Computed values

Within HSEsol, α-KNO3 (Pnma) is found to have a theoretical electronic band gap of 5.09 eV.
antifluorite K2Se (Fm-3m) was studied in BEEF-vdW, where its atomic volume equals 39.8 Å^3/atom. In the lab, K2Se (Fm-3m) shows a volume of 37.69 Å³/atom (diffraction).
Within AM05, CaTa4O11 (calcium tantalum oxide) (P6_322, no. 182) is found to have an a-axis length of 6.208 Å and a c of 12.301 Å. Measurements on CaTa4O11 (P6322) find a = 6.217, c = 12.271 Å (X-ray diffraction).
Within RPBE, hcp gadolinium metal is found to have a shear modulus of a randomly oriented polycrystal of 22.4 GPa, a polycrystalline elastic modulus E of 54.2 GPa, a polycrystalline Poisson's ratio ν of 0.209, a C11 of 62.5 GPa, a C12 of 19.4 GPa and a C13 of 12.5 GPa. In experiments on Gd (P63/mmc), the shear modulus is 21.8 GPa (hexagonal), the Young's modulus is 55.8 GPa (hcp), the Poisson's ratio is 0.254 (hcp), the C11 is 67.83 GPa (quoted from Palmer), the C12 is 25.59 GPa (quoted from Palmer) and the C13 is 21.3 GPa (α, hcp, single crystal, 298 K, adiabatic).
Within PBE0, Ba2V4Te3O18 (C2/c, no. 15) is found to have a theoretical electronic band gap of 5.06 eV.
Within RPBE, LiCaAlF6 (P-31c) is found to have a formation enthalpy of -3.46 eV/atom.
Within r2SCANh, silver(I) iodide (AgI) (F-43m, no. 216) is found to have a theoretical electronic band gap of 2.47 eV. As measured, it has a band gap of 2.8 eV (zincblende).
Within vdW-DF3-opt2, marcasite-type ruthenium diantimonide is found to have an atomic volume of 21.5 Å^3/atom. When it is measured, the volume is 21.05 Å³/atom (diffraction).
trippkeite (copper(II) metaarsenite) was studied in DFT (LDA) (remark: the highest of several in any direction), where its LO(Γ) frequency equals 745 cm⁻¹.
Within vdW-DF3-opt2, rock-salt lithium bromide (Fm-3m, no. 225) is found to have a formation enthalpy of -1.60 eV/atom. Experiment gives it a formation enthalpy of -83.9 kcal/mol (NaCl type, 298 K).
intermetallic CePt (Cmcm, no. 63) was studied in DFT (PBE), where its a-axis length equals 3.860 Å, its b-axis length equals 11.133 Å and its c equals 4.412 Å. In experiments on it, a = 3.884, b = 10.845, c = 4.516 Å (diffraction, on the paper's own axes).
Within DFT (PBE), C15 ZrMo2 (Fd-3m) is found to have a shear modulus of a randomly oriented polycrystal of 57.9 GPa, a polycrystalline elastic modulus E of 157 GPa, a polycrystalline Poisson's ratio ν of 0.361, a C11 of 255 GPa, a C12 of 155 GPa and a C13 of 155 GPa. When it is measured, the shear modulus is 66.1 GPa (C15 Laves, polycrystal, sample with 5% Mo, corrected for porosity, ultrasonic pulse-echo).
geikielite (magnesium metatitanate) (R-3, no. 148) was studied in r2SCAN+D3, where its formation enthalpy equals -3.28 eV/atom. Experimentally, it has a formation enthalpy of -1570 kJ/mol (298 K, Kubaschewski's thermochemical tables).
Mn7SiO12 (I41/acd) was studied in PBE0, where its bulk modulus K equals 192 GPa.
fergusonite lanthanum niobate was studied in r2SCAN0, where its theoretical minimum vertical gap between the valence and conduction bands equals 6.61 eV. As measured, it has an optical gap of 4.35 eV (from a fit that allows for excitons, at an unstated temperature, by diffuse reflectance, on a powder).
Within diffusion Monte Carlo, sodium trititanate (Na2Ti3O7) (P2_1/m, no. 11) (structure from r2SCAN relaxation) is found to have a cohesive energy per atom of 5.79 eV/atom.
Within SCAN, MgCu2-type lanthanum dialuminide is found to have an atomic volume of 22.2 Å^3/atom.
Within r2SCANh, orthorhombic erbium orthoferrite (remark: in its own antiferromagnetic order; 4f moments left out) is found to have a net magnetization of 0.00 μ_B/atom.
Within PBE+D3, Magnéli phase V5O9 is found to have an atomic volume of 10.0 Å^3/atom. Measurements on it find a volume of 9.99 Å³/atom (diffraction).
chromium germanium carbide MAX phase (P6_3/mmc, no. 194) was studied in BEEF-vdW, where its spin magnetic moment of Cr equals 0.97 μB.
Within LAK, K2Mg(CO3)2 (R-3m) is found to have an atomic volume of 11.9 Å^3/atom.
intermetallic ScCu2 (I4/mmm, no. 139) was studied in BLYP, where its atomic volume equals 16.0 Å^3/atom.
Ba8Sn4S15 (barium tin sulfide) (Pca2_1, no. 29) (structure relaxed with r2SCAN+rVV10) was studied in r2SCANh, where its theoretical electronic band gap equals 2.90 eV. Measurements on it find a band gap of 2.31 eV (orthorhombic).
Within DFT (r2SCAN), Ba4Ag3Ge20 (Pm-3n) is found to have an a-axis length of 10.880 Å. When it is measured, a = 10.847 Å (clathrate type I, 298 K).
Within revPBE, beta-iron monoboride is found to have a C33 of 485 GPa, a C44 of 201 GPa and a C66 of 187 GPa.
potassium hexaboride (KB6) (Pm-3m, no. 221) was studied in rVV10, where its theoretical electronic band gap equals 0.00 eV.
Within HSEsol, EuPO4 (P21/c) is found to have a theoretical electronic band gap of 3.09 eV.
brucite Mg(OH)2 (P-3m1) was studied in B3LYP, where its formation enthalpy equals -1.88 eV/atom. Measurements on Mg(OH)2 (P-3m1) find a formation enthalpy of -924.7 kJ/mol (trigonal, 298 K).
cubic strontium fluoride was studied in PBE+D3, where its formation enthalpy equals -4.00 eV/atom. Measurements on SrF2 (Fm-3m) find a formation enthalpy of -1217 kJ/mol (298 K, experimental value from the JANAF tables).
Within DFT (PBE), RbTbSe2 (rubidium terbium selenide) (R-3m, no. 166) is found to have an atomic volume of 31.4 Å^3/atom. Experiment gives RbTbSe2 (R-3m) a volume of 30.37 Å³/atom (153 K, diffraction).
rutile osmium dioxide was studied in HSE06+D3, where its theoretical electronic band gap equals 0.44 eV.
neodymium hexaboride (NdB6) (Pm-3m, no. 221) was studied in hybrid DFT (HSE06), where its a-axis length equals 4.120 Å. Measurements on NdB6 (Pm-3m) find a = 4.128 Å.